Calculated properties

hexagonal lanthanum gallium oxide in P6$_{3}$/mmc, No. 194, under 3 GPa; r²SCAN; calculated E$_{g}$: 3.34 eV [observed: LaGaO3 (orthorhombic perovskite, Pnma) at ambient pressure: band gap 4.4 eV]
vacancy-ordered double perovskite caesium hexachloroplatinate in Fm-3m, No. 225, +1.5% equibiaxial strain in (001); GGA-PBEsol; lowest optical-branch frequency at the BZ center (negative for an imaginary mode): 45.45 cm⁻¹; ⟨ε$_{∞}$⟩: 3.192; n$_{avg}$ (long-wavelength limit, mean over directions): 1.787 [observed: Cs2PtCl6 (Fm-3m): refractive index 1.757 (on a powder)]
monoclinic Si$_{5}$C$_{3}$ in Cm, No. 8, sheared by +1.5% between the [001] and [010] axes; DFT-LDA; density of states within about 0.2 eV of the Fermi energy: 0.108 states/eV per atom
hexagonal Ni$_{2}$In in P6$_{3}$/mmc, No. 194; WC; density of states within about 0.2 eV of the Fermi energy: 0.695 states/eV per atom
tetragonal Cd$_{2}$SSe in P4/mmm, No. 123, +2% equibiaxial strain in (001); GGA-PBEsol (remark: doubtful); density of states within about 0.2 eV of the Fermi energy: 0.120 states/eV per atom
rock-salt SnS in Fm-3m; GGA-PBEsol; ρ: 5.281 g/cc; average nearest-neighbor distance ⟨d$_{NN}$⟩: 2.873 Å; unit-cell parameter a: 5.745 Å; mean S-site bond distance (CN = 6): 2.873 Å [observed: a = 5.8 Å (diffraction); SnS (herzenbergite, GeS type, Pnma): density 5.197 g/cm³ (298 K, X-ray diffraction)]
monoclinic Zr$_{3}$TiNb$_{2}$N$_{6}$ in Pm, No. 6; GGA-PBE; minimum first-shell coordination distance d$_{min}$ of N: 2.150 Å; longest N–neighbour distance in the first coordination sphere: 2.373 Å
monoclinic Ca$_{2}$CrNbO$_{6}$ in P2$_{1}$/m, No. 11; PBE+U; unit-cell parameter a: 5.453 Å; unit cell dimension b: 7.841 Å; cell length c: 5.612 Å; angle between the a and c axes of the conventional cell: 90.20 °
monoclinic Al$_{5}$BN$_{3}$Sb$_{3}$ in Cm, No. 8, under 3 GPa; GGA-PBE (remark: doubtful); density of states within about 0.4 eV of the Fermi energy: 0.203 states/eV per atom
rhombohedral Ta$_{3}$Mn$_{3}$Al$_{2}$ in R3m, No. 160; GGA-PBEsol (remark: doubtful); magnetic moment: 0.12 Bohr magnetons per atom
orthorhombic TmSm$_{2}$Co$_{2}$Al$_{9}$ in Immm, No. 71; GGA-PBE; E$_{form}$: -0.46 eV atom⁻¹
rhombohedral CdZnSSe in R3m, No. 160; PET-OMAD-S (machine-learned potential); E$_{form}$: -0.66 eV atom⁻¹